DFT results

GGA-PBEsol run on Al2GaInSb4 in P-4m2, no. 115, at 1 GPa finished: volume per atom = 29.8 Å³ per atom
DFT-LDA run on kotulskite (palladium monotelluride), -1.2% uniaxial strain along [1-100] finished: volume per atom = 20.4 Å³ per atom [expt.: unstrained PdTe (P63/mmc): volume = 21.17 Å³/atom (diffraction)]